Simulation summary

MACE-MPA-0 (machine-learned potential) run on BaMg2Sb2 in P-3m1 finished: single-crystal elastic constant C44 = 27.97 GPa, Poisson's ratio (Voigt–Reuss–Hill average) = 0.252, longitudinal wave velocity of the polycrystalline aggregate = 3.991 km s⁻¹, speed of sound (shear waves, polycrystal) = 2.299 km s⁻¹, elastic-constant Debye temperature T_D = 237.7 K
PET-OMat-S (machine-learned potential) run on Ta2MnFe in P4/mmm finished: single-crystal elastic constant C44 = 76.68 GPa, Poisson's ratio (Voigt–Reuss–Hill average) = 0.324, longitudinal wave velocity of the polycrystalline aggregate = 4.902 km s⁻¹, speed of sound (shear waves, polycrystal) = 2.501 km s⁻¹, elastic-constant Debye temperature T_D = 343.4 K
MACE-MPA-0+D3(BJ) (machine-learned potential) run on NaBa4Sb3O in I4/mcm finished: single-crystal elastic constant C44 = 21.21 GPa, Poisson's ratio (Voigt–Reuss–Hill average) = 0.246, longitudinal wave velocity of the polycrystalline aggregate = 3.189 km s⁻¹, speed of sound (shear waves, polycrystal) = 1.851 km s⁻¹, elastic-constant Debye temperature T_D = 189.9 K
MACE-MPA-0 (machine-learned potential) run on BaZnC2O6 in R-3m finished: single-crystal elastic constant C44 = 12.60 GPa, Poisson's ratio (Voigt–Reuss–Hill average) = 0.348, longitudinal wave velocity of the polycrystalline aggregate = 5.101 km s⁻¹, speed of sound (shear waves, polycrystal) = 2.464 km s⁻¹, elastic-constant Debye temperature T_D = 351.0 K
MACE-MPA-0 (machine-learned potential) run on Cu2AlGaO4 in P-3m1 finished: single-crystal elastic constant C44 = 35.17 GPa
PBE+D3 run on Li3Zn in Fm-3m finished: single-crystal elastic constant C44 = 19.33 GPa, Poisson's ratio (Voigt–Reuss–Hill average) = 0.318
PET-OMat-S (machine-learned potential) run on Al2GaN3 in I4/mmm finished: single-crystal elastic constant C44 = 241.7 GPa, Poisson's ratio (Voigt–Reuss–Hill average) = 0.223, longitudinal wave velocity of the polycrystalline aggregate = 9.612 km s⁻¹, speed of sound (shear waves, polycrystal) = 5.741 km s⁻¹, elastic-constant Debye temperature T_D = 914.2 K
GGA-PBE run on cubic HfO2 finished: single-crystal elastic constant C44 = 66.21 GPa, Poisson's ratio (Voigt–Reuss–Hill average) = 0.305, longitudinal wave velocity of the polycrystalline aggregate = 6.132 km s⁻¹, speed of sound (shear waves, polycrystal) = 3.248 km s⁻¹, elastic-constant Debye temperature T_D = 487.9 K; vs lab value: HfO2 (P21/c): Debye temperature = 484 K (polycrystal, from elastic constants, from sonic-resonance elastic moduli); HfO2 (phase not stated): Poisson's ratio = 0.25 (bulk value)
PET-MAD-S 1.6 (machine-learned potential) run on GaAlAsSb in R3m finished: single-crystal elastic constant C44 = 30.33 GPa
SevenNet-0 (machine-learned potential) run on LuAlO3 in R3m finished: single-crystal elastic constant C44 = 116.0 GPa, Poisson's ratio (Voigt–Reuss–Hill average) = 0.306, longitudinal wave velocity of the polycrystalline aggregate = 6.348 km s⁻¹, speed of sound (shear waves, polycrystal) = 3.357 km s⁻¹, elastic-constant Debye temperature T_D = 495.9 K
PET-OMat-S (machine-learned potential) run on AuAgI2 in R3m finished: single-crystal elastic constant C44 = 4.94 GPa, Poisson's ratio (Voigt–Reuss–Hill average) = 0.405, longitudinal wave velocity of the polycrystalline aggregate = 2.441 km s⁻¹, speed of sound (shear waves, polycrystal) = 0.975 km s⁻¹, elastic-constant Debye temperature T_D = 100.1 K
r²SCAN run on Au finished: single-crystal elastic constant C44 = 26.62 GPa; vs lab value: C44 = 42 GPa (fcc)
SevenNet-l3i5 (machine-learned potential) run on GaB2As3 in P3m1 finished: single-crystal elastic constant C44 = 36.63 GPa, Poisson's ratio (Voigt–Reuss–Hill average) = 0.285, empirical-model Hv = 6.154 GPa, longitudinal wave velocity of the polycrystalline aggregate = 5.020 km s⁻¹, speed of sound (shear waves, polycrystal) = 2.751 km s⁻¹, elastic-constant Debye temperature T_D = 360.6 K
MACE-MPA-0 (machine-learned potential) run on HfSnSiGeO8 in I-4m2 finished: single-crystal elastic constant C44 = 60.74 GPa
GGA-PBEsol run on AlPt3 in Pm-3m finished: single-crystal elastic constant C44 = 130.7 GPa, Poisson's ratio (Voigt–Reuss–Hill average) = 0.314, longitudinal wave velocity of the polycrystalline aggregate = 4.768 km s⁻¹, speed of sound (shear waves, polycrystal) = 2.482 km s⁻¹, elastic-constant Debye temperature T_D = 338.9 K
Stillinger-Weber (force field) run on ordered Hg0.5Zn0.5Se in P3m1 finished: single-crystal elastic constant C44 = 17.42 GPa, Poisson's ratio (Voigt–Reuss–Hill average) = 0.331, longitudinal wave velocity of the polycrystalline aggregate = 3.573 km s⁻¹, speed of sound (shear waves, polycrystal) = 1.797 km s⁻¹, elastic-constant Debye temperature T_D = 204.5 K
PET-OMat-S (machine-learned potential) run on RhCoPtAl3 in P4mm finished: single-crystal elastic constant C44 = 100.5 GPa
PET-OMAD-S (machine-learned potential) run on Mg2Zn3Se2Te3 in R3m finished: single-crystal elastic constant C44 = 15.52 GPa, Poisson's ratio (Voigt–Reuss–Hill average) = 0.329, longitudinal wave velocity of the polycrystalline aggregate = 3.845 km s⁻¹, speed of sound (shear waves, polycrystal) = 1.943 km s⁻¹, elastic-constant Debye temperature T_D = 215.1 K
PET-OMat-S (machine-learned potential) run on NiRuAl5 in R3m finished: single-crystal elastic constant C44 = 31.73 GPa, Poisson's ratio (Voigt–Reuss–Hill average) = 0.347, longitudinal wave velocity of the polycrystalline aggregate = 5.844 km s⁻¹, speed of sound (shear waves, polycrystal) = 2.830 km s⁻¹, elastic-constant Debye temperature T_D = 386.6 K
PET-OMat-S (machine-learned potential) run on ordered Ta0.6Nb0.4C in R-3m finished: single-crystal elastic constant C44 = 203.6 GPa
SevenNet-0+D3(BJ) (machine-learned potential) run on La2YAlO6 in R-3 finished: single-crystal elastic constant C44 = 39.66 GPa
PBE+D3(BJ) run on PtPb2 in P-3m1, on the lattice of PtSb2 finished: single-crystal elastic constant C44 = 54.12 GPa
SevenNet-l3i5+D3(BJ) (machine-learned potential) run on ZrSi4C5 in R3m finished: single-crystal elastic constant C44 = 5.68 GPa, Poisson's ratio (Voigt–Reuss–Hill average) = 0.394
SevenNet-0 (machine-learned potential) run on HfZr2N3 in I4/mmm finished: single-crystal elastic constant C44 = 75.15 GPa, Poisson's ratio (Voigt–Reuss–Hill average) = 0.334, longitudinal wave velocity of the polycrystalline aggregate = 6.581 km s⁻¹, speed of sound (shear waves, polycrystal) = 3.283 km s⁻¹, elastic-constant Debye temperature T_D = 477.7 K